Simulation summary

Task: estimate the PBEsol result for Zn2Ge2P3Sb (space group C2) (remark: without LO-TO splitting).
Answer: top zone-centre optical mode 366 cm-1

Task: estimate the OFR2 result for MgGa2GeN4 (space group I-42m) (on the lattice of MgAl2GeN4).
Answer: calculated energy band gap 2.39 eV

Q: What does MACE-MPA-0 (machine-learned potential) give for Zn4Rh2La (space group I4/mmm, #139)?
A: The cell volume per atom is 17.0 Å3/atom.

Q: What does revPBE0 give for MgZnO2 (space group Cmmm) (-0.5% biaxial strain in the (001) plane)?
A: The calculated energy band gap is 4.53 eV.
When MgZnO2 (alloy, P63mc) is measured, the band gap is 4.5 eV (film).

Task: estimate the HSE06 result for RhRuCa2N2 (space group Pmmm, #47).
Answer: cell volume per atom 15.8 Å3/atom

Task: estimate the SOGGA result for SnAlRe (space group I4mm, #107).
Answer: calculated min. direct gap 0.797 eV

Q: What does MACE-MPA-0+D3(BJ) (machine-learned potential) give for AcInS2 (space group P21/m) (remark: doubtful: it relaxed to a cell whose proportions differ from the given one's by over 8%)?
A: The G_VRH is 27.04 GPa, the VRH Young's modulus is 70.95 GPa, the transverse wave speed cT in a polycrystalline solid is 1.989 km/s and the Debye temperature from elastic wave velocities is 227.6 K.

Q: What does TPSSh give for Mg5S2Se3 (space group Imm2, #44)?
A: The calculated min. direct gap is 3.614 eV.

Task: estimate the PET-MAD-S 1.6 (machine-learned potential) result for RbCdYBr5Cl (space group P1).
Answer: bulk modulus B 12 GPa

Task: estimate the HSE06 result for InLaLi2Te4 (space group P2/m, #10).
Answer: calculated energy band gap 0.54 eV

Task: estimate the WC result for Cu3Ag (space group Pmmm, #47) (remark: doubtful).
Answer: ⟨vF⟩ 9.327 10⁵ m/s

Q: What does LDA give for SnZnSe2 (space group R3m) (at 4 GPa)?
A: The cell volume per atom is 23.3 Å3/atom.

Task: estimate the r2SCAN result for GaTi2 (space group Immm, #71).
Answer: ρ(300 K) 29.3 uOhm cm

Q: What does optB86b-vdW give for MgAgAuY (space group F-43m, #216)?
A: The DOS within ~0.2 eV of EF is 0.651 states/eV per atom and the ⟨vF⟩ is 5.766 10⁵ m/s.

Task: estimate the HSE06 result for chalcopyrite-type zinc tin phosphide (+0.8% biaxial strain in the (100) plane).
Answer: calculated energy band gap 1.57 eV
In the lab, unstrained ZnSnP2 (I-42d) shows a band gap of 1.66 eV.

Task: estimate the PET-OMat-S (machine-learned potential) result for Al5Pt (space group P-3m1, #164) (remark: without LO-TO splitting).
Answer: top zone-centre optical mode 350 cm-1